First-principles data

| Crystal | Space group | experiment | Method | V/N [Å3/atom] |
|---|---|---|---|---|
| rock salt ThAs | - | volume = 26.62 Å³/atom (diffraction) | r2SCAN+rVV10 | 26.9 |
| Ca2Nb2O7 | Cmcm | Ca2Nb2O7 (Pna21): volume = 12.73 Å³/atom (293 K, diffraction) | DFT-r2SCAN | 13.3 |
| Mg2Ni2H5 | P4/mmm | - | DFT-PBEsol | 7.8 |
| Rh3AuZn4 | Pmmm | - | DFT-r2SCAN | 13.8 |
| Y4Ni3Pb4 | R3 | - | DFT-r2SCAN | 24.3 |
| Tl2BiSbTe4 | P2/m | - | r2SCAN+rVV10 | 34.0 |
| Sr2WO5 | Pnma | - | DFT-HSE06 | 16.4 |
| L12 Ni3Ge | Pm-3m | - | DFT-r2SCAN | 11.0 |
| CuAu-ordered Ga2SbAs | P-4m2 | - | DFT-r2SCAN | 25.7 |
| ScIn3S6 | R3 | - | DFT-r2SCAN | 22.1 |
| Ru2VIn | Fm-3m | - | DFT-r2SCAN | 14.8 |
| WRu5Si4 | P4/mmm | - | DFT-r2SCAN | 12.8 |
| Mn4Co11Ge5 | R-3m | - | DFT-r2SCAN | 11.5 |
| Sr3As14 | P21/c | - | DFT-r2SCAN | 27.1 |
| Ga4SnSb2Te | I-4 | - | r2SCAN+rVV10 | 29.0 |
| CaPdBi2 | P4/nmm | - | r2SCAN+rVV10 | 25.7 |